Computed values

Q: What does HSE06 give for an Ag substitutional on Hf (Ag_Hf) in hafnium germanate (space group C2/c, no. 15) (substituted fraction x = 1/4)?
A: The calculated largest eigenvalue gap in the neighborhood of the Fermi level is 4.033 eV, the calculated electronic gap between occupied and empty levels is 1.114 eV, the total magnetic moment per cell is 1 μB and the maximum spin magnetic moment on a single atom is 0.310 μB.

Task: estimate the r2SCAN+D3(BJ)-ATM result for a neutral In vacancy (site 1 of 6) in In3Se2S (space group P3m1) (36-atom cell) (remark: doubtful: the moment doesn't fit the electron count, so bands are partly filled on this k-mesh).
Answer: calculated largest eigenvalue gap in the neighborhood of the Fermi level 0.265 eV and calculated electronic gap between occupied and empty levels 0.000 eV

Task: estimate the WC result for an In substitutional on Si (In_Si) in sinoite (disilicon dinitride oxide) (substituted fraction x = 1/16).
Answer: calculated largest eigenvalue gap in the neighborhood of the Fermi level 4.322 eV and calculated electronic gap between occupied and empty levels 0.000 eV

Task: estimate the HSE06 result for a Bi substitutional on Pb (Bi_Pb) in PbZnSe2 (space group P63mc, no. 186) (substituted fraction x = 1/8).
Answer: calculated largest eigenvalue gap in the neighborhood of the Fermi level 0.980 eV and calculated electronic gap between occupied and empty levels 0.000 eV

Task: estimate the HSE06 result for massicot (lead(II) oxide).
Answer: calculated largest eigenvalue gap in the neighborhood of the Fermi level 2.954 eV and calculated electronic gap between occupied and empty levels 2.954 eV
When it is measured, the band gap is 2.8 eV (massicot (β), approximate value).

Task: estimate the TASK result for ordered In0.125Ga0.375Al0.5As (space group Pm, no. 6).
Answer: calculated largest eigenvalue gap in the neighborhood of the Fermi level 1.800 eV and calculated electronic gap between occupied and empty levels 1.800 eV

Q: What does r2SCAN give for a W substitutional on Ta (W_Ta) in ordered K0.25Li0.75TaO3 (space group Im-3, no. 204) (substituted fraction x = 1/8)?
A: The calculated largest eigenvalue gap in the neighborhood of the Fermi level is 3.033 eV and the calculated electronic gap between occupied and empty levels is 0.000 eV.

Q: What does HSE06 give for a Cd substitutional on In (Cd_In) (site 2 of 2) in KYIn2Cl6 (space group R3, no. 146) (substituted fraction x = 1/6)?
A: The calculated largest eigenvalue gap in the neighborhood of the Fermi level is 1.552 eV, the calculated electronic gap between occupied and empty levels is 1.149 eV, the total magnetic moment per cell is 1 μB and the maximum spin magnetic moment on a single atom is 0.519 μB.

Task: estimate the HSE06 result for a Pd substitutional on Ag (Pd_Ag) in chalcopyrite silver aluminum selenide (substituted fraction x = 1/10).
Answer: calculated largest eigenvalue gap in the neighborhood of the Fermi level 1.742 eV, calculated electronic gap between occupied and empty levels 1.742 eV, total magnetic moment per cell 1 μB and maximum spin magnetic moment on a single atom 0.651 μB
Measurements on undoped AgAlSe2 (I-42d) find a band gap of 2.5 eV.

Q: What does PBEsol+D3 give for ordered Cs0.5K1.5AuSb (space group Pm, no. 6)?
A: The calculated largest eigenvalue gap in the neighborhood of the Fermi level is 0.798 eV and the calculated electronic gap between occupied and empty levels is 0.798 eV.

Q: What does HSEsol give for AgZn2GaSe4 (space group Pm, no. 6)?
A: The calculated largest eigenvalue gap in the neighborhood of the Fermi level is 0.501 eV and the calculated electronic gap between occupied and empty levels is 0.501 eV.

Task: estimate the r2SCAN result for a Te substitutional on S (Te_S) in CuAu-ordered copper indium sulfide (substituted fraction x = 1/16).
Answer: calculated largest eigenvalue gap in the neighborhood of the Fermi level 0.276 eV and calculated electronic gap between occupied and empty levels 0.276 eV
As measured, undoped CuInS2 (chalcopyrite, I-42d) has a band gap of 1.6 eV (single crystal, optical absorption).

Q: What does HSE06 give for thortveitite (scandium disilicate)?
A: The calculated largest eigenvalue gap in the neighborhood of the Fermi level is 6.373 eV and the calculated electronic gap between occupied and empty levels is 6.373 eV.

Task: estimate the DD-PBE0 result for ordered WS1.5Se0.5 (space group Imm2, no. 44).
Answer: calculated largest eigenvalue gap in the neighborhood of the Fermi level 1.268 eV and calculated electronic gap between occupied and empty levels 1.268 eV

Q: What does r2SCAN give for a Zn substitutional on Mg (Zn_Mg) in Li2CaMgCl6 (space group R3, no. 146) (substituted fraction x = 1/4)?
A: The calculated largest eigenvalue gap in the neighborhood of the Fermi level is 5.325 eV and the calculated electronic gap between occupied and empty levels is 5.325 eV.

Task: estimate the TPSSh result for a Ca substitutional on Mg (Ca_Mg) (site 3 of 3) in ordered Mg0.375Zn0.625O (space group R3m, no. 160) (substituted fraction x = 1/9).
Answer: calculated largest eigenvalue gap in the neighborhood of the Fermi level 2.100 eV and calculated electronic gap between occupied and empty levels 2.100 eV

Q: What does PBEsol give for Cd substituting for Al in CuAlSTe (space group I212121) (1 in 8)?
A: The calculated largest eigenvalue gap in the neighborhood of the Fermi level is 0.589 eV and the calculated electronic gap between occupied and empty levels is 0.000 eV.

Task: estimate the HSE06 result for a Cu substitutional on Zn (Cu_Zn) in Ra2ZnTeO6 (space group Fm-3m, no. 225) (substituted fraction x = 1/4) (remark: doubtful).
Answer: calculated largest eigenvalue gap in the neighborhood of the Fermi level 2.283 eV

Task: estimate the r2SCAN+D3(BJ)-ATM result for B-niobium pentoxide (space group C2/c, no. 15).
Answer: calculated largest eigenvalue gap in the neighborhood of the Fermi level 3.078 eV and calculated electronic gap between occupied and empty levels 3.078 eV
Measurements on Nb2O5 (phase not stated) find a band gap of 3.4 eV (n-type).

Task: estimate the r2SCAN result for B5N2P2As (space group I-4m2, no. 119).
Answer: calculated largest eigenvalue gap in the neighborhood of the Fermi level 0.481 eV and calculated electronic gap between occupied and empty levels 0.481 eV

Q: What does vdW-DF-cx give for Sn substituting for B in CuBC4N4 (space group P-43m) (1 in 4)?
A: The calculated largest eigenvalue gap in the neighborhood of the Fermi level is 2.756 eV and the calculated electronic gap between occupied and empty levels is 0.000 eV.

Q: What does HLE17 give for MnC2N2S2 (space group P-1, no. 2)?
A: The calculated largest eigenvalue gap in the neighborhood of the Fermi level is 2.673 eV and the calculated electronic gap between occupied and empty levels is 2.673 eV.
In the lab, MnC2N2S2 (C2/m) shows a band gap of 4.2 eV (powder, diffuse reflectance).

Q: What does LDA give for a neutral Se-on-Ge antisite defect (Se_Ge) in Na2Ga2GeSe6 (space group Fdd2, no. 43) (44-atom host supercell)?
A: The calculated largest eigenvalue gap in the neighborhood of the Fermi level is 1.330 eV and the calculated electronic gap between occupied and empty levels is 1.330 eV.

Task: estimate the TASK result for In6GaSb7 (space group P1, no. 1).
Answer: calculated largest eigenvalue gap in the neighborhood of the Fermi level 0.264 eV and calculated electronic gap between occupied and empty levels 0.264 eV

Task: estimate the HSE06 result for wolframite-type scandium tantalate (space group P2/c, no. 13).
Answer: calculated largest eigenvalue gap in the neighborhood of the Fermi level 5.832 eV and calculated electronic gap between occupied and empty levels 5.832 eV

Q: What does DSH give for a Zn substitutional on Pb (Zn_Pb) in B1 lead selenide (substituted fraction x = 1/16)?
A: The calculated largest eigenvalue gap in the neighborhood of the Fermi level is 0.646 eV and the calculated electronic gap between occupied and empty levels is 0.646 eV.
In the lab, undoped PbSe (cubic, Fm-3m) shows a band gap of 0.27 eV (300 K).

Task: estimate the r2SCAN+D3(BJ) result for a Na substitutional on Ca (Na_Ca) in ilmenite-type calcium stannate (substituted fraction x = 1/8).
Answer: calculated largest eigenvalue gap in the neighborhood of the Fermi level 3.826 eV and calculated electronic gap between occupied and empty levels 0.000 eV
In experiments on undoped CaSnO3 (R-3), the band gap is 4.4 eV (powder, optical absorption).

Task: estimate the PBE0+SOC result for an As substitutional on P (As_P) (site 3 of 3) in In7NP6 (space group Cm, no. 8) (substituted fraction x = 1/12).
Answer: calculated largest eigenvalue gap in the neighborhood of the Fermi level 1.055 eV and calculated electronic gap between occupied and empty levels 1.055 eV

Q: What does r2SCAN give for a neutral O vacancy (V_O) in a sheet of CaPb2O2Cl2 (35-atom host supercell)?
A: The calculated largest eigenvalue gap in the neighborhood of the Fermi level is 1.798 eV and the calculated electronic gap between occupied and empty levels is 1.798 eV.

Q: What does HSE06+D3(BJ) give for a neutral Li interstitial defect (Li_i) in ordered In0.375Ga0.625Se0.75S0.25 (space group P3m1, no. 156) (48-atom host supercell)?
A: The calculated largest eigenvalue gap in the neighborhood of the Fermi level is 1.467 eV and the calculated electronic gap between occupied and empty levels is 0.000 eV.

Task: estimate the r2SCAN result for a Se substitutional on Sb (Se_Sb) (site 6 of 6) in InAl5Sb6 (space group Pm, no. 6) (substituted fraction x = 1/12).
Answer: calculated largest eigenvalue gap in the neighborhood of the Fermi level 0.516 eV and calculated electronic gap between occupied and empty levels 0.000 eV

Task: estimate the WC result for Bi substituting for Te (3-fold site) in In2Te3 (space group Cm) (1 in 21).
Answer: calculated largest eigenvalue gap in the neighborhood of the Fermi level 0.217 eV and calculated electronic gap between occupied and empty levels 0.000 eV
As measured, undoped In2Te3 (F-43m) has a band gap of 1.04 eV (298 K, indirect).